Calculated properties

| compound | space group | case | experiment | functional | remark | result |
|---|---|---|---|---|---|---|
| Ga3AlP3Sb | R3m | - | - | PBEsol | - | single-crystal elastic constant C44 37.02 GPa; polycrystalline Poisson's ratio ν (Hill average) 0.269; HV (empirical estimate) 5.930 GPa; longitudinal sound velocity vl (polycrystalline) 5.426 km s⁻¹; polycrystalline transverse sound velocity 3.049 km s⁻¹; elastic Debye temperature θD 359.6 K |
| CaHg2 | P6/mmm | (11-20) surface, 9.8 Å film | - | BLYP | - | vacuum work function 2.23 eV |
| Zn₂SnO₄(110) slab | Cmmm | 4.8 Å thin film | Zn2SnO4 (Fd-3m): ionisation energy = 7.94 eV | SCAN+rVV10 | - | ionisation energy 6.34 eV |
| MnAuZn₆ | P4/mmm | Ag_Zn (next to 4 Mn and 8 Zn), x_Ag = 16.7% | - | WC | - | electronic DOS in a window of about ±0.4 eV centered on the Fermi energy 0.369 states/eV per atom; spin polarization around the Fermi energy -26.62 %; net spin magnetization integrated over the cell 3.239 μB; largest atomic spin magnetic moment 3.248 μB |
| Ce₂S₃O | Pn3̄m | - | - | HSE06 | - | V/N 20.6 A^3/atom |
| Ta₃Mo₅ | I4/mmm | - | - | EAM (force field) | - | single-crystal elastic constant C44 103.3 GPa; polycrystalline Poisson's ratio ν (Hill average) 0.319; longitudinal sound velocity vl (polycrystalline) 5.334 km s⁻¹; polycrystalline transverse sound velocity 2.749 km s⁻¹; elastic Debye temperature θD 360.7 K |
| CrAsSe | Pca21 | neutral As interstitial, 24-atom cell | - | PBEsol | doubtful | net spin magnetization integrated over the cell 15 μB; largest atomic spin magnetic moment 2.707 μB |
| ErCo₂Si₂ | I4/mmm | - | - | TM | doubtful: it includes the strain energy of another functional's geometry | ΔHf -0.84 eV per atom |
| FePtNi₂ | I4̄m2 | - | - | MACE-MPA-0 (machine-learned potential) | - | B0 212 GPa |
| RbK₃Na₂As₂ | P3m1 | V_Na× (site 2 of 2), vs. pure elements, 32 atoms/cell | - | PBEsol | - | defect formation enthalpy ΔHf 1.26 eV |
| CaF2 | Pnma | Rh substituting for Ca, 1 in 8 | - | LDA | - | net spin magnetization integrated over the cell 3 μB; largest atomic spin magnetic moment 2.389 μB |
| AgZn5Ga4 | R-3m | neutral Ag vacancy, 40-atom cell | - | r²SCAN | doubtful: the cell, or its vacuum, may be too small for this result | mean radial displacement of the defect's first coordination shell (positive outward) -0.079 Å |
| BaIr₂Sn₂ | P4/nmm | - | - | HSE06 | doubtful: it includes the strain energy of another functional's geometry | ΔHf -0.49 eV per atom |
| LaGaN₂ | P3₁21 | - | - | PBEsol | - | ΔHf -1.02 eV per atom |
| InAl₅N₅P | Cm | Liᵢ×, vs. pure elements, 36 atoms/cell | - | HSE06 | doubtful: it includes the strain energy of another functional's geometry | defect formation enthalpy ΔHf 1.66 eV |
| Li4ZrTiO6 | C2 | - | - | HSE06 | - | calculated band-gap energy 4.61 eV |
| Cs₂KCrBr₆ | Fm3̄m | Fᵢ×, 30-atom supercell | - | DD-RSH-CAM | doubtful | calculated maximum gap around the Fermi energy 2.921 eV |
| TiV₂Mo(110) slab | F4̄3m | 4.3 Å thin film | - | PBEsol | - | calculated band-gap energy 0.00 eV |
| BaMgAuZn | R3m | - | - | PBEsol | - | single-crystal elastic constant C13 21.24 GPa; single-crystal elastic constant C33 49.93 GPa; single-crystal elastic constant C44 10.16 GPa; polycrystalline Poisson's ratio ν (Hill average) 0.322; longitudinal sound velocity vl (polycrystalline) 3.062 km s⁻¹; polycrystalline transverse sound velocity 1.568 km s⁻¹ |
| Lu₂Si₂O₇ | P4₁2₁2 | V_O× (site 2 of 4), 44-atom supercell | undoped Lu2Si2O7 (C2/m): optical gap = 7.15 eV (10 K, exciton peak in synchrotron VUV luminescence excitation) | r²SCAN | - | calculated maximum gap around the Fermi energy 3.380 eV; calculated energy separation between the highest filled and lowest empty states 3.380 eV |
| Sr₈N₄O(001) slab | F4̄3m | 5.4 Å thin film | - | mBEEF | doubtful | vacuum work function 2.61 eV |
| Cd₃Pb₂Sn₃S₈ | Pmm2 | - | - | SCAN | doubtful: it includes the strain energy of another functional's geometry | ΔHf -0.52 eV per atom |
| Cu6Zn5Ge | P2/m | - | - | OFR2 | - | electronic DOS in a window of about ±0.4 eV centered on the Fermi energy 0.252 states/eV per atom |
| CsRbAuP | P2₁/m | Se_P, on 1 of 8 sublattice sites | - | PBEsol | - | calculated maximum gap around the Fermi energy 0.664 eV; calculated energy separation between the highest filled and lowest empty states 0.000 eV |
| L12 Pd₃Sn | - | Bi_Pd, on 1 of 24 sublattice sites | - | HSE06 | - | calculated energy separation between the highest filled and lowest empty states 0.000 eV |
| Pb₂CdSeTe₂(110) slab | C2/m | 8.3 Å thin film | - | WC | doubtful: it includes the strain energy of another functional's geometry | γ_surf 0.32 J/m² |
| TiTaWAl | - | (110) thin film, slab thickness of about 12 Å | - | LDA | - | vacuum work function 5.03 eV |
| SrCa₂O₃ | P3̄m1 | S_O (next to 3 Ca and 3 Sr), on 1 of 12 sublattice sites | - | r²SCAN | - | lattice parameter along the a axis 3.542 Å; lattice parameter c 8.702 Å; mean distance between the dopant and its 6 nearest neighbours 2.670 Å; change in cell volume per atom 5.173 % |
| UReB₄(010) slab | Cmmm | 9.3 Å thin film | - | r2SCAN+SOC | doubtful: it includes the strain energy of another functional's geometry | γ_surf 2.80 J/m² |
| HfRu₂Si₂(100) slab | I4/mmm | 6.1 Å thin film | - | HSE06 | doubtful: it includes the strain energy of another functional's geometry | γ_surf 2.66 J/m² |
| In₇As₅Sb₂ | Immm | V_In× (site 2 of 4), 28-atom supercell | - | r²SCAN | - | electronic DOS in a window of about ±0.4 eV centered on the Fermi energy 0.536 states/eV per atom |
| CuGe₂As₃ | Cc | Al_Ge (site 1 of 2), on 1 of 12 sublattice sites | - | vdW-DF-cx | doubtful: it includes the strain energy of another functional's geometry | substitution energy -0.73 eV |